Simulation summary

Task: estimate the DFT-HSE06 result for FeV2O6 (space group P42nm).
Answer: sizes of the largest moments within atomic spheres (Fe) 3.98 μB and sizes of the largest moments within atomic spheres (V) 0.80 μB

Task: estimate the DFT-HSE06 result for RaCuTe2O7 (space group Ama2).
Answer: sizes of the largest moments within atomic spheres (Cu) 0.75 μB

Q: What does DFT-HSE06 give for CoTa2O6 (space group P42/mnm)?
A: The sizes of the largest moments within atomic spheres (Co) is 2.64 μB.

Q: What does DFT-HSE06 give for CaAgF4 (space group I41/a)?
A: The sizes of the largest moments within atomic spheres (Ag) is 0.61 μB.

Task: estimate the DFT-HSE06 result for Ni2VBO6 (space group Pnma).
Answer: sizes of the largest moments within atomic spheres (Ni) 1.68 μB

Task: estimate the DFT-HSE06 result for Ba3Ce2O5F2 (space group I4/mmm).
Answer: sizes of the largest moments within atomic spheres (Ce) 0.91 μB

Q: What does DFT-HSE06 give for BaCo3(P2O7)2 (space group P21/c)?
A: The sizes of the largest moments within atomic spheres (Co) is 2.66 μB.

Q: What does DFT-HSE06 give for K2Zn3AlF12 (space group R-3m)?
A: The sizes of the largest moments within atomic spheres (Zn) is 0.12 μB and the sizes of the largest moments within atomic spheres (F) is 0.11 μB.

Q: What does DFT-HSE06 give for MoBr3Cl (space group C2/m)?
A: The sizes of the largest moments within atomic spheres (Mo) is 1.58 μB.

Task: estimate the DFT-HSE06 result for LaPd2O4 (space group I41/a).
Answer: sizes of the largest moments within atomic spheres (Pd) 0.32 μB

Task: estimate the DFT-HSE06 result for Rb2Cu(CO3)2 (space group C2/m).
Answer: sizes of the largest moments within atomic spheres (Cu) 0.72 μB

Q: What does DFT-HSE06 give for C14H13CuN3OS (space group P-1)?
A: The sizes of the largest moments within atomic spheres (Cu) is 0.70 μB.

Q: What does DFT-HSE06 give for Ga2CrVO6 (space group R3)?
A: The sizes of the largest moments within atomic spheres (Cr) is 2.49 μB and the sizes of the largest moments within atomic spheres (V) is 1.55 μB.

Q: What does DFT-HSE06 give for ZrTaO4 (space group P21/c)?
A: The sizes of the largest moments within atomic spheres (Ta) is 0.32 μB.

Task: estimate the DFT-HSE06 result for CaNi3(P2O7)2 (space group P21/c).
Answer: sizes of the largest moments within atomic spheres (Ni) 1.75 μB
Measurements on CaNi3(P2O7)2 (P21/c) find an ordered moment of 1.98 μB (monoclinic trimer chain, for Ni, 1.5 K, powder neutron diffraction).

Q: What does DFT-HSE06 give for EuMo(PO4)2 (space group P-1)?
A: The sizes of the largest moments within atomic spheres (Eu) is 6.32 μB and the sizes of the largest moments within atomic spheres (Mo) is 1.45 μB.

Task: estimate the DFT-HSE06 result for Ca3Y9Al18CrSiO48 (space group P1).
Answer: sizes of the largest moments within atomic spheres (Cr) 0.97 μB

Task: estimate the DFT-HSE06 result for Rb3K2US6 (space group C2/m).
Answer: sizes of the largest moments within atomic spheres (U) 0.27 μB and sizes of the largest moments within atomic spheres (S) 0.23 μB

Q: What does DFT-HSE06 give for NaCeCl4 (space group P-1)?
A: The sizes of the largest moments within atomic spheres (Ce) is 0.97 μB.

Q: What does DFT-HSE06 give for AgZnF6 (space group P-31c)?
A: The sizes of the largest moments within atomic spheres (Ag) is 0.40 μB and the sizes of the largest moments within atomic spheres (F) is 0.20 μB.

Q: What does DFT-HSE06 give for Sr2CrO3Cl (space group P4/nmm)?
A: The sizes of the largest moments within atomic spheres (Cr) is 2.32 μB.

Task: estimate the DFT-HSE06 result for K3LiCr2Cl9 (space group P-3m1).
Answer: sizes of the largest moments within atomic spheres (Cr) 3.12 μB

Q: What does DFT-HSE06 give for Ba2YFeO6 (space group Fm-3m)?
A: The sizes of the largest moments within atomic spheres (Fe) is 2.75 μB.

Q: What does DFT-HSE06 give for CsAg5Cl8 (space group P-1)?
A: The sizes of the largest moments within atomic spheres (Ag) is 0.31 μB and the sizes of the largest moments within atomic spheres (Cl) is 0.14 μB.

Q: What does DFT-HSE06 give for CsFeInF6 (space group C2)?
A: The sizes of the largest moments within atomic spheres (Fe) is 3.51 μB.

Task: estimate the DFT-HSE06 result for Mg2Cr2O7 (space group C2/m).
Answer: sizes of the largest moments within atomic spheres (Cr) 0.95 μB and sizes of the largest moments within atomic spheres (O) 0.34 μB

Task: estimate the DFT-HSE06 result for SrV(PO4)2 (space group C2/m).
Answer: sizes of the largest moments within atomic spheres (V) 0.79 μB

Q: What does DFT-HSE06 give for Ca2NiIrO6 (space group C2/m)?
A: The sizes of the largest moments within atomic spheres (Ni) is 1.69 μB, the sizes of the largest moments within atomic spheres (Ir) is 1.22 μB and the sizes of the largest moments within atomic spheres (O) is 0.20 μB.

Task: estimate the DFT-HSE06 result for MgMnP4O12 (space group C2/c).
Answer: sizes of the largest moments within atomic spheres (Mn) 4.23 μB

Q: What does DFT-HSE06 give for Sr2YCr3O8 (space group P4/mmm)?
A: The sizes of the largest moments within atomic spheres (Cr) is 2.32 μB.

Task: estimate the DFT-HSE06 result for Hg3MnBr8 (space group R-3m).
Answer: sizes of the largest moments within atomic spheres (Mn) 4.58 μB

Q: What does DFT-HSE06 give for AuRh5Se8 (space group F-43m)?
A: The sizes of the largest moments within atomic spheres (Rh) is 1.09 μB.